Q: What does PBEsol give for Ti2TaNbNi2Al10 (space group I4/mmm, #139)?
A: The magnetic moment is 0.1 μB per atom.

Task: estimate the PBEsol result for Al3Se2S (space group C2/m) (C2/m order).
Answer: formation energy -0.5 eV per atom

Q: What does PBEsol give for Sc3CuAu (space group P2/m, #10)?
A: The lowest optical phonon at the zone centre (negative if imaginary) is 40.49 cm⁻¹.

Task: estimate the HSE06 result for Na2TlInBr4 (space group Imma, #74).
Answer: lattice constant a 9.007 Å, lattice constant b 9.019 Å, lattice constant c 12.75 Å, density 4.393 g/cm³ and mean distance to the nearest neighbour 3.121 Å

Task: estimate the PET-OMat-S (machine-learned potential) result for VSe (space group P63/mmc, #194) (-1% biaxial strain parallel to (0001)) (remark: not the ground state).
Answer: volume 18 Å³ per atom
Measurements on unstrained VSe (P63/mmc) find a volume of 16.59 Å³/atom (diffraction).

Task: estimate the r2SCAN+D3(BJ)-ATM result for Pd4Cu3Sn2 (space group C2/m) (+2% biaxial strain in the (100) plane).
Answer: density of states within about 0.2 eV of the Fermi level 0.276 states/eV per atom and mean in-plane stress, positive in tension 4.940 GPa

Q: What does HSE06 give for Cd2CrAl3O8 (space group R-3m, #166) (lattice parameters set to Zn2CrAl3O8 values)?
A: The calculated band gap is 4.5 eV.

Q: What does PBEsol+DMFT give for RhCo2Ni (space group Pmm2) (-0.75% biaxial strain in the (001) plane)?
A: The largest lasting moment of a d shell in the paramagnet is 0.875 μB, the largest instantaneous moment of a d shell is 1.660 μB and the mass enhancement of the quasiparticles is 2.139.

Q: What does HSE06 give for Sr3Nb2O8 (space group R-3m, #166)?
A: The electron effective mass is 0.44 electron masses.

Task: estimate the HSE06+D3(BJ) result for C16H10O4S10 (space group P-1) (at 2 GPa).
Answer: lowest optical phonon at the zone centre (negative if imaginary) 37.49 cm⁻¹

Q: What does HSE06 give for Y4Rh2Co2BC (space group I4/mmm, #139) (-1.5% strain along the [001] axis, no transverse cell relaxation) (remark: doubtful)?
A: The energy relative to the unstrained cell is 3.880 meV/atom and the uniaxial stress, positive in tension is -4.748 GPa.

Task: estimate the HISS result for NbTa2W8 (space group C2/m, #12).
Answer: calculated band gap 0.0 eV